DFT results

We ran r²SCAN on calcium copper oxide (Ca2CuO3) in Immm, no. 71 and found that its max. atomic-sphere spin moment ms is 0.48 μ_B. In experiments on it, the ordered moment is 0.09 μB (quasi one-dimensional corner-sharing Cu-O chain structure, single crystal, for Cu, zero-field muon spin relaxation). We ran r²SCAN on manganese indium aluminum sulfide (MnInAlS4) in I-4, no. 82 and found that its max. atomic-sphere spin moment ms is 4.22 μ_B. When intermetallic Hf3Mn2Ga4 in C2/m, no. 12 is calculated with r²SCAN, the max. atomic-sphere spin moment ms is 3.36 μ_B. When chromium molybdenum oxide (Cr2MoO8) in Cmm2, no. 35 is calculated with r2SCAN+U+rVV10, the max. atomic-sphere spin moment ms is 0.78 μ_B and the total energy of the lowest non-AM ordering minus that of the lowest AM ordering is -8.1 meV per magnetic atom. We ran r²SCAN on Gd2SiO5 in P2_1/c, no. 14 and found that its max. atomic-sphere spin moment ms is 6.87 μ_B and its total energy of the lowest non-AM ordering minus that of the lowest AM ordering is -0.1 meV per magnetic atom. When magnesium nickel oxide (MgNi2O3) in P-3m1, no. 164 is calculated with r2SCAN+U, the max. atomic-sphere spin moment ms is 1.68 μ_B. When rubidium cobalt fluoride (Rb3Co2F9) in C2, no. 5 is calculated with r2SCAN+U, the max. atomic-sphere spin moment ms is 3.04 μ_B, the average spin splitting in the highest 1 eV of occupied states is 0.026 eV, the splitting between spin-up and spin-down bands averaged over the bottom 1 eV of empty states is 0.019 eV and the total energy of the lowest non-AM ordering minus that of the lowest AM ordering is 0.1 meV per magnetic atom. We ran r2SCAN+rVV10 on nickel manganese telluride (Ni2MnTe6) in C2/m, no. 12 and found that its max. atomic-sphere spin moment ms is 3.63 μ_B. When C16H8O10V2 in I4_122, no. 98 is calculated with r2SCAN+rVV10, the max. atomic-sphere spin moment ms is 1.47 μ_B, the average spin splitting in the highest 1 eV of occupied states is 0.009 eV, the splitting between spin-up and spin-down bands averaged over the bottom 1 eV of empty states is 0.008 eV and the total energy of the lowest non-AM ordering minus that of the lowest AM ordering is 0.0 meV per magnetic atom. We ran r²SCAN on Mn3Rh3Pt2 in Cmmm and found that its max. atomic-sphere spin moment ms is 3.88 μ_B. When intermetallic MgCr2Ir3 in P4/mmm, no. 123 is calculated with r²SCAN, the max. atomic-sphere spin moment ms is 2.49 μ_B. When CeAgCd2 in Fm-3m is calculated with r²SCAN, the max. atomic-sphere spin moment ms is 1.02 μ_B.